DFT results

Crystal & Space group & Case & Functional & Volume [Å³/atom] & lab value \\
\hline
Hf4C2AsSe & P-6m2, no. 187 & - & GGA-PBEsol & 15.4 & - \\
Sr2HfO4 & I4/mmm & at 15 GPa & MACE-MPA-0+D3(BJ) (machine-learned potential) & 13.9 & - \\
ZnMgSSe & R3m, no. 160 & (10-10) plane strained biaxially by -1% & CHGNet 0.3.0+D3(BJ) (machine-learned potential) & 22.5 & - \\
VPd3 & P63/mmc & - & GGA-PBEsol & 14.1 & VPd3 (I4/mmm): volume = 14.34 Å³/atom (diffraction) \\
KNbO3 & Pm-3m & - & vdW-DF3-opt2 & 12.8 & KNbO3 (P4mm): volume = 12.98 Å³/atom (diffraction) \\
NiLaO6I & P312, no. 149 & - & mBEEF & 13.4 & - \\
Ce2Ir3PdSi4 & P-4m2 & - & PET-OMat-S (machine-learned potential) & 17.4 & - \\
Pt3Sn2SSe9 & Cm, no. 8 & - & HSE06+D3 & 23.2 & - \\